First-principles data

r2SCAN+U gives CoLaO$_3$ in Pnma, no. 62 a largest atomic moment of 2.30 μB and a size of the spin polarisation at Fermi level of 100 %.
a study of an altermagnet's splitting in HSE06 (with r2SCAN+U's k-mesh correction) gives Cl$_6$FeMn$_2$ in Pbcn, no. 60 (remark: from a coarse k-mesh) a mean altermagnetic splitting in HSE06 of 0.005 eV.
r2SCAN linear response, Monte Carlo gives Ac$_3$Fe$_4$LaO$_{12}$ in R32, no. 155 a Néel temperature by linear response of 706 K.
HSE06 predicts that CaN$_2$Zn$_2$ in P$\bar{3}$m1, no. 164 has a calculated band gap of 1.9 eV. Experiment gives it a band gap of 1.9 eV (crystalline CaN2Zn2, powder, 300 K, optical absorption).
HSE06+D3 predicts that Hg$_3$Xe in P6$_3$/mmc, no. 194 has a volume of 39 Å³/atom.
r2SCAN+D4 predicts that triclinic As1 Cl1 F7 Sb1 in P1̄, triclinic has a volume of 17 Å³/atom.
r2SCAN predicts that CO$_3$Tl$_2$ in R32, no. 155 has a formation energy of -1.2 eV/atom. Experimentally, CO3Tl2 (C2/m) has a formation enthalpy of -700 kJ/mol (298 K).
r2SCAN+U+rVV10 gives Li$_2$O$_5$Si$_2$ in Ccc2, no. 37 a volume of 11 Å³/atom. As measured, it has a volume of 11.23 Å³/atom (293 K, diffraction).